Computed values

crystal & symmetry & system & functional & V/N [Å³/atom] & experiment \\
\hline
BaBi$_{2}$O$_{6}$ & P-31m, no. 162 & - & DFT (PBEsol) & 17.3 & - \\
LaPdSb & P6$_{3}$/mmc, no. 194 & - & r2SCAN meta-GGA & 25.6 & - \\
Ba3Fe3NbSi2O14 & P321 & - & r²SCAN+U & 14.5 & - \\
CaNi2P2 & I4/mmm & - & r2SCAN meta-GGA & 14.1 & - \\
Hf$_{2}$ZrIrN & Cmcm, no. 63 & - & r²SCAN+rVV10 & 16.4 & - \\
LiZr$_{36}$ & P-3m1, no. 164 & spin-restricted & r2SCAN meta-GGA & 23.3 & - \\
Sn$_{2}$O$_{3}$ & P2$_{1}$/c, no. 14 & - & HSE06 hybrid DFT & 15.3 & - \\
LaIn2Bi & P4/mmm & - & r2SCAN meta-GGA & 28.7 & - \\
LiZr2N3 & Immm & - & r2SCAN meta-GGA & 11.7 & - \\
hexagonal BaTiO$_{3}$ & - & - & r2SCAN meta-GGA & 13.2 & volume 13.21 Å³/atom (296 K, diffraction) \\
Cd$_{2}$Si$_{2}$AsP$_{3}$ & P-4, no. 81 & - & r²SCAN+rVV10 & 21.7 & - \\
PdIn$_{31}$Te$_{16}$Se$_{32}$ & P1, no. 1 & - & r²SCAN+rVV10 & 33.6 & - \\
PbCu$_{2}$TeSe$_{2}$ & Imm2, no. 44 & - & r2SCAN meta-GGA & 26.1 & - \\
Fe5Ni2 & C2/m & - & r2SCAN meta-GGA & 11.6 & - \\
Sn(CO3)2 & R-3 & - & r²SCAN+rVV10 & 11.2 & - \\
Na$_{4}$Mn$_{2}$Si$_{3}$O$_{10}$ & C2/c, no. 15 & - & r²SCAN+U & 12.7 & - \\
CaSn2O3 & Pnma & - & r2SCAN meta-GGA & 17.6 & - \\
ZrP$_{2}$O$_{7}$ & Pnnm, no. 58 & - & HSE06 hybrid DFT & 15.6 & ZrP2O7 (Pbca): volume 14.01 Å³/atom (diffraction) \\
KLiO & Cmce, no. 64 & - & r2SCAN meta-GGA & 14.5 & - \\
Ti$_{4}$InN & C2/m, no. 12 & - & r2SCAN meta-GGA & 15.4 & - \\
BaRu$_{2}$Ge$_{2}$ & I4/mmm, no. 139 & - & r2SCAN meta-GGA & 21.3 & - \\
TiBe$_{4}$ & I4/mmm, no. 139 & - & r2SCAN meta-GGA & 9.9 & - \\
Cu$_{2}$ZnGeTe$_{2}$S$_{2}$ & P1, no. 1 & - & r2SCAN meta-GGA & 22.5 & - \\
Cs$_{24}$Pr$_{8}$InSb$_{15}$O$_{48}$ & P3m1, no. 156 & - & r2SCAN meta-GGA & 23.5 & - \\